DFT results

Compound  Space group  System  experimental value  Method  Remark  Result
alpha-Ti  -  -  -  GGA-PBE  -  mean density of states in a window of roughly ±0.2 eV centred on EF 1.106 states/eV per atom; Fermi-surface average of vF 2.685 10⁵ m/s
Pt₂ZnCoO₄ (platinum zinc cobalt oxide)  P2/m, monoclinic  -  -  GGA-PBEsol  doubtful: the average over energy may be far from the value at the Fermi level itself, and can even change the other way  mean density of states in a window of roughly ±0.2 eV centred on EF 0.591 states/eV per atom
Ga₂PSb  P3m1, trigonal  -  -  revTPSS  -  mean density of states in a window of roughly ±0.2 eV centred on EF 0.041 states/eV per atom
PtZn  P4/mmm  on the lattice of NiZn  -  GGA-PBE  -  mean density of states in a window of roughly ±0.2 eV centred on EF 0.183 states/eV per atom; Fermi-surface average of vF 12.91 10⁵ m/s; polycrystalline shear modulus in the Voigt-Reuss-Hill approximation 132.0 GPa; Hill-averaged Young's modulus 358.9 GPa; c11 649.0 GPa; c12 270.7 GPa
Pb₂GeSi₅  Cmm2, orthorhombic  -  -  GGA-PBE  -  mean density of states in a window of roughly ±0.2 eV centred on EF 0.070 states/eV per atom
SnGeCO  P3m1, trigonal  -  -  AM05  doubtful  mean density of states in a window of roughly ±0.2 eV centred on EF 0.070 states/eV per atom
intermetallic AuAg₂In₃  Fmm2, orthorhombic  -  -  GGA-PBE  doubtful  mean density of states in a window of roughly ±0.2 eV centred on EF 0.305 states/eV per atom
SrPd₂AsBi  I4mm, tetragonal  -  -  DFT-LDA  -  mean density of states in a window of roughly ±0.2 eV centred on EF 0.427 states/eV per atom
intermetallic PdPb₂  I4/mcm, tetragonal  -  -  GGA-PBE  -  mean density of states in a window of roughly ±0.2 eV centred on EF 0.519 states/eV per atom
intermetallic Co₂HgCd  Fm3̄m, cubic  -  -  revTPSS  not the ground state  mean density of states in a window of roughly ±0.2 eV centred on EF 1.149 states/eV per atom; Fermi-surface average of vF 2.858 10⁵ m/s; maximum spin magnetic moment on a single atom 1.495 μB
B1 YSb  -  P = 1.5 GPa  YSb (Fm-3m) at ambient pressure: melting point = 2583 K (congruent melting)  GGA-PBEsol  -  mean density of states in a window of roughly ±0.2 eV centred on EF 0.149 states/eV per atom; melting temperature 2215 K; Fermi-surface average of vF 7.606 10⁵ m/s
Mn2Fe2N  Cmmm  -2.25% uniaxial strain along [001], other dimensions held  -  optB88-vdW  -  mean density of states in a window of roughly ±0.2 eV centred on EF 1.197 states/eV per atom; degree of spin polarisation around EF 26.68 %; maximum spin magnetic moment on a single atom 1.893 μB